Simulation summary

We ran vdW-DF3-opt2 on an Al_Ge center (next to 3 Ge and 1 Sn) in Sn7Ge4Si3 [#8] (site fraction 1/12) (remark: doubtful: it includes the strain energy of another functional's geometry) and found that its energy of substitution is -0.12 eV.
When Ga substituting for Si in SrAuSi [P-6m2] (1 in 8) is calculated with HSE06, the density of states within about 0.4 eV of the Fermi energy is 0.452 states/eV per atom.
We ran HSE06 on a Nb_Ta⁰ center (site 2 of 2) in Ta2NbWSi8 [#10] (24-atom cell, chemical potentials of the pure elements) (remark: doubtful: it includes the strain energy of another functional's geometry) and found that its formation energy E_f is -0.18 eV.
When vacancy-ordered double perovskite rubidium hexabromotitanate(IV) is calculated with HSE06, the volume per atom is 33.9 Å3/atom.
We ran HSE06 on corundum-type indium oxide and found that its calculated largest eigenvalue gap in the neighborhood of the Fermi level is 2.780 eV and its calculated energy gap between occupied and unoccupied states is 2.780 eV. Experiment gives In2O3 (R-3c) an optical gap of 3.7 eV (corundum (α)).
We ran HSE06 on Ir2In3(0001) [#164] (16.5 Å slab) and found that its WF is 4.26 eV.
We ran mBEEF on a Ge_B center (site 2 of 2) in boron disulfide [#14] (site fraction 1/8) and found that its cell spin magnetic moment is 1 μ_B and its largest atomic spin magnetic moment is 0.124 μ_B.
When Cs2TaBr2Cl2I2 [Fmmm] is calculated with PBEsol, the volume per atom is 35.3 Å3/atom.
We ran PBEsol on SrTcO3(1 0 0) [#12] (12.2 Å slab) and found that its valence band maximum below the vacuum level is 3.50 eV.
When Au2Sb(11-20) [#194] (6.2 Å slab) is calculated with r2SCAN+SOC, the density of states within about 0.2 eV of the Fermi energy is 0.545 states/eV per atom.
We ran r2SCAN+SOC on vanadium incorporated on the molybdenum sublattice (next to 8 Mo and 4 Ni) in Mo6PtNi [#123] (site fraction 1/24) (remark: doubtful: it includes the strain energy of another functional's geometry) and found that its energy of substitution is -0.09 eV.
When HfZr2CoNi2Al3 [#38] is calculated with vdW-DF3-opt2, the volume per atom is 15.5 Å3/atom.
When the (10-10) surface of K2HF [R-3m] (6.7 Å film) is calculated with WC, the conduction band minimum below the vacuum level is 1.47 eV.
When Zr2AuAg(1 0 0) [#139] (10.6 Å slab) is calculated with HSE06 (remark: doubtful: it includes the strain energy of another functional's geometry), the γ_surf is 1.48 J m-2.
When TaMoW2Se8 [Pmm2] is calculated with r2SCAN+D3(BJ), the calculated band-gap energy is 0.00 eV.
When Y4InS3 [#139] is calculated with PBEsol, the incompressibility is 82 GPa.
We ran HISS on the (010) surface of Ba2ThAg2Se5 [C2/m] (8.7 Å film) and found that its valence band maximum below the vacuum level is 5.47 eV.
When a Bi_Sn center in kesterite AgCuZnSnSe4 (site fraction 1/4) is calculated with MACE-MPA-0 (machine-learned potential), the energy of substitution is 0.62 eV.
We ran PBEsol on SrRh2SiGe [#129] and found that its E_f is -0.81 eV/atom.
We ran r2SCAN on a Pd_Si center in hexagonal tungsten disilicide (site fraction 1/18) and found that its energy of substitution is 0.35 eV.
When a Pd_Pt center (site 4 of 5) in Pt5Cu3 [#1] (site fraction 1/15) is calculated with r2SCAN, the a is 4.683 Å, the lattice parameter b is 4.692 Å, the c-axis length is 5.407 Å, the average of the 12 shortest interatomic distances from the doping site is 2.710 Å and the per-atom volume change ΔV/V0 is -0.145 %.
When a two-dimensional crystal of ordered MoSe0.5S1.5 is calculated with LDA (remark: doubtful), the valence band maximum below the vacuum level is 6.24 eV.
We ran PBEsol+DMFT on a Vac_Co⁰ center in VCoPtPd [#119] (32-atom supercell) and found that its largest screened d-shell local moment in the paramagnetic phase is 0.957 μ_B and its largest instantaneous d-shell magnetic moment is 2.013 μ_B.
When the (100) surface of Sr2CaAu2 [P4/mbm] (12.1 Å film) is calculated with MACE-MPA-0 (machine-learned potential), the γ_surf is 0.52 J m-2.
When Cs2CuAs [#63] is calculated with r2SCAN, the volume per atom is 35.1 Å3/atom.
When a neutral Sr-on-Ca antisite (3-fold site) in Sr2Ca3Zn2 [P-1] (35-atom cell, from the pure elements) is calculated with r2SCAN+rVV10 (remark: doubtful: it includes the strain energy of another functional's geometry), the formation energy E_f is 0.09 eV.
When a Mo_Mg center in antifluorite magnesium germanide (site fraction 1/32) is calculated with optB86b-vdW (remark: doubtful: it includes the strain energy of another functional's geometry), the energy of substitution is 2.95 eV.
When Nb2CN(1 0 0) [#44] (6.0 Å slab) is calculated with r2SCAN, the γ_surf is 2.85 J m-2.
When a Rh_Ir center (next to 6 Ga and 7 Ir) in Ir2Ga [#10] (site fraction 1/16) is calculated with PBEsol, the energy of substitution is -0.49 eV.
When BaIrIn4 [#51] is calculated with HSE06, the volume per atom is 25.4 Å3/atom. In experiments on it, the volume is 25.03 Å³/atom (273 K, diffraction).
We ran PBEsol on tetratantalum hafnium pentacarbide(0 0 1) [#87] (6.7 Å slab) (remark: doubtful) and found that its density of states within about 0.2 eV of the Fermi energy is 0.303 states/eV per atom.
We ran SOGGA on the (010) surface of Rh6CuAl5 [Cmmm] (12.6 Å film) and found that its density of states within about 0.2 eV of the Fermi energy is 0.465 states/eV per atom.